Computed values

When Ca2MnNi4Ge3 [C222] is calculated with PBEsol (remark: not the ground state), the lattice constant a is 5.601 Å, the lattice constant b is 5.609 Å and the lattice constant c is 9.975 Å. When substitutional Ge on the N site in rhombohedral CdCN<sub>2</sub> [R-3m, no. 166] (1 out of 16) is calculated with r2SCAN, the net spin moment of the cell is 1 μB and the largest spin moment on one atom is 0.089 μB. We ran HSEsol on the (110) surface of Y2CoZn [P4/mmm] (7.2 Å film) (remark: doubtful: it includes the strain energy of another functional's geometry) and found that its surface energy is 1.44 J/m². When substitutional W on the Hf site in OII-HfO<sub>2</sub> (1 out of 8) is calculated with LDA, the net spin moment of the cell is 2 μB and the largest spin moment on one atom is 1.336 μB. When the (110) face of cubic PtGaGe [F-43m, no. 216] (10.5 Å thin film) is calculated with r2SCAN (remark: doubtful), the density of states within about 0.2 eV of the Fermi level is 0.354 states/eV per atom. We ran r2SCAN on substitutional Pb on the Al site (site 1 of 2) in tetragonal Ni<sub>4</sub>ZnAl<sub>3</sub> [P4/mmm, no. 123] (1 out of 12) and found that its density of states within about 0.4 eV of the Fermi level is 0.439 states/eV per atom. We ran r2SCAN on neutral antisite S on the Se sublattice (site 2 of 2) in orthorhombic Cd<sub>4</sub>SSe<sub>3</sub> [Pmm2, no. 25] (32-atom cell, μ<sub>i</sub> = μ<sub>i</sub>(pure element)) and found that its formation energy is -0.09 eV. When a neutral C interstitial in Zr2TiN [Immm] (36-atom cell) is calculated with PBEsol, the density of states within about 0.4 eV of the Fermi level is 0.710 states/eV per atom. When the (001) face of orthorhombic Fr<sub>4</sub>RbBr<sub>5</sub> [Immm, no. 71] (12.8 Å thin film) is calculated with HSE06, the ionization potential is 6.09 eV. When substitutional Ti on the Al site (next to 6 Al and 6 Co) in hexagonal Co<sub>2</sub>Al<sub>5</sub> [P6<sub>3</sub>/mmc, no. 194] (1 out of 20) is calculated with WC, the density of states within about 0.4 eV of the Fermi level is 0.314 states/eV per atom. We ran HSE06 on the (001) face of monoclinic Ti<sub>2</sub>Nb<sub>3</sub>N<sub>5</sub> [C2/m, no. 12] (4.8 Å thin film) (remark: doubtful: it includes the strain energy of another functional's geometry) and found that its surface energy is 2.09 J/m². We ran PBEsol on a neutral Ba vacancy defect (site 1 of 2) in rhombohedral Ba<sub>6</sub>IrPtAu<sub>2</sub> [R3, no. 146] (30-atom cell, μ<sub>i</sub> = μ<sub>i</sub>(pure element)) and found that its formation energy is 2.32 eV. When the (110) face of tetragonal ZnBr<sub>2</sub> [I-42d, no. 122] (6.1 Å thin film) is calculated with LDA, the electron affinity is 3.80 eV. We ran LDA on the (101) face of tetragonal Mn<sub>2</sub>Al [I4/mmm, no. 139] (10.5 Å thin film) (remark: doubtful) and found that its density of states within about 0.2 eV of the Fermi level is 1.244 states/eV per atom. When cubic UNiPt<sub>4</sub> [F-43m, no. 216] is calculated with rVV10 (remark: doubtful: the cell and its end members may not have kept one structure), the energy of mixing from UPt5 and UNi5 in the F-43m structure is 98.04 meV/atom. When the (001) face of orthorhombic MoIrAl [Imma, no. 74] (11.2 Å thin film) is calculated with GAM, the density of states within about 0.2 eV of the Fermi level is 0.632 states/eV per atom. We ran HSE06 on a neutral Al vacancy defect (next to 4 Al, 6 Cu and 2 Zr) in monoclinic ZrCu<sub>7</sub>Al<sub>5</sub> [Cm, no. 8] (26-atom cell, μ<sub>i</sub> = μ<sub>i</sub>(pure element)) (remark: doubtful: it includes the strain energy of another functional's geometry) and found that its formation energy is 2.40 eV. We ran r²SCAN0 on a neutral F vacancy defect (site 3 of 4) in monoclinic KHTeOF<sub>4</sub> [P2<sub>1</sub>, no. 4] (32-site supercell) (remark: doubtful) and found that its calculated widest gap near the Fermi level is 3.385 eV. We ran PBEsol+DMFT on substitutional Fe on the Au site in orthorhombic AuAl [Pnma, no. 62] (25% Fe-doped) and found that its largest lasting moment of a d shell in the paramagnet is 1.246 μB and its largest instantaneous moment of a d shell is 1.994 μB. We ran PBEsol+SOC on the (11-20) face of rhombohedral GeS [R3m, no. 160] (9.4 Å thin film) and found that its electron affinity is 4.05 eV. As measured, GeS (Pnma) has an electron affinity of 4.11 eV (photoemission ionisation energy minus band gap). We ran PBEsol on the (001) face of tetragonal SmVO<sub>4</sub> [I4<sub>1</sub>/a, no. 88] (11.3 Å thin film) and found that its calculated band gap is 0.00 eV. We ran HSE06 on a neutral C interstitial in ScTaFe4 [F-43m] (24-atom cell, from the pure elements) (remark: doubtful: it includes the strain energy of another functional's geometry) and found that its formation energy is 2.07 eV. When substitutional Te on the S site (site 1 of 3) in monoclinic Pb<sub>2</sub>SSe [Pm, no. 6] (1 out of 12) is calculated with r2SCAN (remark: doubtful: the cells may differ in a second way, such as a distortion that only some of them made, so their differences needn't come from the stated change), the lattice constant a is 6.151 Å, the lattice constant b is 6.115 Å and the change in volume per atom is 1.708 %. When the (11-20) face of hexagonal V<sub>4</sub>AgGaC<sub>2</sub> [P-6m2, no. 187] (4.3 Å thin film) is calculated with HSE12, the work function is 3.88 eV. We ran r²SCAN+SOC on neutral antisite vanadium on the Nb sublattice (site 1 of 2) in monoclinic Ta<sub>4</sub>Nb<sub>3</sub>VC<sub>8</sub> [P2/m, no. 10] (32-atom cell, μ<sub>i</sub> = μ<sub>i</sub>(pure element)) (remark: doubtful: it includes the strain energy of another functional's geometry) and found that its formation energy is 0.51 eV. When triclinic Ir<sub>4</sub>SbAs<sub>3</sub>Te<sub>4</sub> [P1, no. 1] is calculated with HSE06, the calculated band gap is 1.29 eV. When the (110) face of tetragonal NiCuZnAl [P4mm, no. 99] (8.2 Å thin film) is calculated with r2SCAN, the mean distance to the nearest neighbour is 2.439 Å, the distance between the film's outermost nuclei is 6.302 Å and the shortest distance between two atoms is 2.339 Å. We ran r2SCAN on the (100) surface of Be2HgZn3S6 [C2] (16.7 Å film) and found that its electron affinity is 3.67 eV. We ran HSE06 on a (001) thin film of Sc<sub>2</sub>NiAl<sub>4</sub>Si<sub>2</sub> (thickness t ≈ 9 Å (ordered-cell indices), Lu substitution at the outermost Sc sites) and found that its calculated band gap is 0.00 eV. When the (101) face of tetragonal Ba<sub>3</sub>Ni<sub>2</sub>O<sub>6</sub> [I4/mmm, no. 139] (11.4 Å thin film) is calculated with MACE-MPA-0 (machine-learned potential), the surface energy is 0.64 J/m². We ran LDA on Ta substituting for Rh in NbRh3 [Pm-3m] (16.7% Ta) and found that its density of states within about 0.4 eV of the Fermi level is 0.638 states/eV per atom. When Cd4Hg2SeSTe4 [C222] is calculated with r2SCAN, the volume is 32.5 Å³ per atom.